{"formula": "ScNaCs₂Cl₆", "sg": "#123", "case": "P4/mmm order with 67% unlike pairs", "xc": "HSE06", "mass per unit volume [g/cm^3]": 3.014, "average distance from each atom to its closest neighbor [Å]": 2.760}
{"formula": "AuAl₃O₆", "sg": "#2", "xc": "PBEsol", "mass per unit volume [g/cm^3]": 6.163, "average distance from each atom to its closest neighbor [Å]": 1.836, "length of lattice vector a [Å]": 2.971, "cell parameter along the b axis [Å]": 5.046, "c lattice constant [Å]": 6.926, "average distance from the Al site to the atoms in its nearest-neighbour shell [Å]": 2.081}
{"formula": "Ni2VAl", "sg": "Fm-3m", "xc": "PBEsol", "mass per unit volume [g/cm^3]": 6.894, "average distance from each atom to its closest neighbor [Å]": 2.481, "length of lattice vector a [Å]": 5.730, "mean Ni-site bond distance (CN = 8) [Å]": 2.481, "lab value": "a = 5.8 Å"}
{"formula": "La₄PTe₃", "sg": "#139", "xc": "r2SCAN", "mass per unit volume [g/cm^3]": 6.145, "average distance from each atom to its closest neighbor [Å]": 3.096, "length of lattice vector a [Å]": 6.397, "c lattice constant [Å]": 12.80, "shortest La–X distance (X any atom) [Å]": 2.924}